Computed values

Ti5MoSb2 (titanium molybdenum antimonide) (space group P-4m2, #115) by DFT (LDA) -> average volume per atom 16 A^3/atom
SrTiPt2 intermetallic (space group Cmmm, #65) by DFT-r2SCAN -> average volume per atom 20 A^3/atom
Sr2Ca2Bi2S (strontium calcium bismuth sulfide) (space group I4/mmm, #139), -3% strain applied along the [001] axis by DFT-r2SCAN -> average volume per atom 33 A^3/atom
TiRhPt intermetallic (space group P63/mmc, #194) by OFR2 -> average volume per atom 15 A^3/atom
ScRhAu2 intermetallic (space group I4/mmm, #139) by MS2 -> average volume per atom 16 A^3/atom
H2HgNCl (space group Pmma, #51), -0.5% strain applied along the [010] axis by r2SCAN+rVV10 -> average volume per atom 15 A^3/atom
As2O3 (space group Fdd2, #43) by DFT-PBEsol -> average volume per atom 18 A^3/atom [measured: As2O3 (P21/c): volume = 15.41 Å³/atom (diffraction)]
ordered KLiSe0.5Te0.5 (space group P4mm, #99), +1.2% strain applied along the [110] axis by HISS -> average volume per atom 27 A^3/atom
PtNO2F6 (space group Cmmm), at 4.5 GPa by optPBE-vdW -> average volume per atom 12 A^3/atom
ZrScAg8 intermetallic (space group P4/m, #83) by DFT-PBEsol -> average volume per atom 17 A^3/atom
Sc2In2S (scandium indium sulfide) (space group R-3m, #166), -1% strain applied along the [11-20] axis by DFT-HSE06 -> average volume per atom 22 A^3/atom
Sr3WO6 (strontium tungsten oxide) (space group C2/m, #12) by PET-OMat-S (machine-learned potential) -> average volume per atom 15 A^3/atom
ordered Cd0.75Hg0.25S0.5Te0.5 (space group P3m1, #156), +1% strain applied along the [0001] axis by HSEsol -> average volume per atom 29 A^3/atom
AuRh (space group P-6m2) by DFT-HSE06 -> average volume per atom 16 A^3/atom
CoIrF6 (cobalt iridium fluoride) (space group R-3, #148), at a pressure of 3 GPa by r2SCAN+rVV10 -> average volume per atom 11 A^3/atom
Al3GaBSb5 (space group R3m, #160) by DFT-PBEsol -> average volume per atom 27 A^3/atom
Ag3CuCl4 (space group I-42m), +2.4% biaxial strain in the (100) plane by DFT-HSE06 -> average volume per atom 26 A^3/atom
InBiO4 (indium bismuth oxide) (space group P2/c, #13) by DFT-PBEsol -> average volume per atom 13 A^3/atom
MgCaC2N4 (space group P2/m, #10) by DFT-r2SCAN -> average volume per atom 13 A^3/atom
VWPd2 intermetallic (space group Cmmm, #65) by HISS+SOC -> average volume per atom 14 A^3/atom
Cr2MoRu (space group R-3m) by DFT-PBEsol -> average volume per atom 13 A^3/atom
Cu3Au-type Mn3Ge by DFT-r2SCAN -> average volume per atom 14 A^3/atom
AgFeSb (silver iron antimonide) (space group P4/nmm, #129) by HISS -> average volume per atom 19 A^3/atom
K2ZnSnBi2 intermetallic (space group P3m1, #156) by HISS -> average volume per atom 38 A^3/atom